DFT results

Within SevenNet-0 (machine-learned potential), ZrC (P6/mmm) (remark: without LO-TO splitting) is found to have a highest-frequency Γ mode without LO–TO splitting of 780 cm-1. Within r2SCAN, Zn3Mg3Se5Te (P3m1) is found to have a calculated energy gap of 1.3 eV. C4BiSbO6 (Cm) was studied in rVV10 (remark: doubtful: two programs disagree under rVV10), where its m_e* equals 1.37 m₀. Within MGGAC, GaCu2BS4 (I-4) is found to have a reciprocal of the direction-averaged inverse hole effective mass of 1.142 m₀. Within r2SCAN, Ga2In (R-3m) is found to have a lattice parameter along the a axis of 4.193 Å, a lattice parameter c of 13.54 Å and a density ρ of 6.144 g/cm^3. Within HSE06, AlInMg2Sr (I4mm) (remark: doubtful: it includes the strain energy of another functional's geometry) is found to have an E_form of -0.2 eV per atom. SnGa2In (Fm-3m) was studied in HSE06 (remark: doubtful), where its electronic density of states near the Fermi level (within about 0.2 eV) equals 0.603 states/eV per atom. Within r2SCAN, Zn2Ca2OSe2F2 (I4/mmm) is found to have a lowest Γ-point phonon frequency excluding acoustic modes (imaginary reported as negative) of -68.17 cm-1, a direction-averaged optical dielectric constant of 4.893 and a static refractive index n(0) averaged over directions of 2.212. PbCsI3 (Cmcm) was studied in PET-OMat-S (machine-learned potential) (remark: without LO-TO splitting), where its highest-frequency Γ mode without LO–TO splitting equals 100 cm-1. Within r2SCAN, ZnBa2O3 (Immm) is found to have a calculated energy gap of 2.4 eV. Within PET-OMAD-S (machine-learned potential), TaMoSi (P-62m) is found to have an elastic constant C44 of 130.3 GPa, an isotropic Poisson ratio (VRH) of 0.278, a longitudinal acoustic velocity (polycrystalline average) of 5.776 km/s, a speed of sound (shear waves, polycrystal) of 3.201 km/s and a Debye temperature from elastic wave velocities of 430.2 K. Within HSE06, wurtzite CdO is found to have a lowest Γ-point phonon frequency excluding acoustic modes (imaginary reported as negative) of 62.70 cm-1. Within CHGNet 0.3.0 (machine-learned potential), L12 Pd3Ti is found to have a mean atomic volume of 15 Å3/atom. Measurements on it find a volume of 13.94 Å³/atom (diffraction). Within HSE06, InGaTe (P3m1) is found to have a lowest Γ-point phonon frequency excluding acoustic modes (imaginary reported as negative) of 61.69 cm-1. AuPd2V (P4/mmm) (uniaxial [100] strain of +1.5%) was studied in LDA, where its calculated energy gap equals 0.0 eV. Within HSE06, BiLu2SbO8 (C2) is found to have an E_form of -2.2 eV per atom. Within AFQMC, MgSiF6 (R-3) is found to have an energy of cohesion of 5.058 eV per atom. ordered CdS0.2Te0.6Se0.2 (P1) was studied in PET-OMAD-S (machine-learned potential), where its Voigt–Reuss–Hill shear modulus equals 14.07 GPa, its isotropic Young's modulus in the Voigt–Reuss–Hill (VRH) scheme equals 38.25 GPa, its maximum phonon frequency at Γ (simulation cell) equals 258.1 cm-1, its energy relative to the composition-weighted average of Cd5STe4 and Cd5SSe4 in their I-4 forms equals 4.450 meV per atom, its isotropic Poisson ratio (VRH) equals 0.359 and its longitudinal acoustic velocity (polycrystalline average) equals 3.357 km/s. Within PET-OMAD-S (machine-learned potential), MgCd2S3 (I-4m2) (+1% uniaxial strain along [001]) is found to have a lattice thermal conductivity at 300 K, averaged over x, y and z of 9.044 W/mK, an in-plane (⊥ c) lattice thermal conductivity at 300 K of 9.685 W/mK and an average lattice thermal conductivity of the isotopically pure crystal at 300 K of 9.292 W/mK. ordered HfSe2I1.5Br0.5 (P1) was studied in HSE06+D3(BJ), where its reciprocal of the direction-averaged inverse hole effective mass equals 1.243 m₀ and its energy relative to the composition-weighted average of HfSe2I2 and HfSe2Br2 in their C2/m forms equals 6.632 meV per atom. HgCd3Mg2Se6 (P3m1) was studied in PBEsol, where its calculated energy gap equals 0.4 eV. Within PBEsol, AlWO4 (C2/m) (+1% (010) biaxial strain) (remark: without LO-TO splitting) is found to have a highest-frequency Γ mode without LO–TO splitting of 852 cm-1. Ge3C (R-3m) (+2.4% (0001) biaxial strain) was studied in MACE-MPA-0 (machine-learned potential) (remark: without LO-TO splitting), where its highest-frequency Γ mode without LO–TO splitting equals 493 cm-1. RhMo2Ta3 (P4/mmm) was studied in PBEsol, where its elastic constant C33 equals 410.9 GPa, its elastic constant C44 equals 58.12 GPa, its direction-averaged ω_p equals 4.382 eV, its Drude ħω_p (ab-plane component) equals 4.692 eV, its Drude plasma energy ħω_p along the c axis equals 3.684 eV and its orientationally averaged ρλ figure of merit equals 12.46 10⁻¹⁶ Ω m².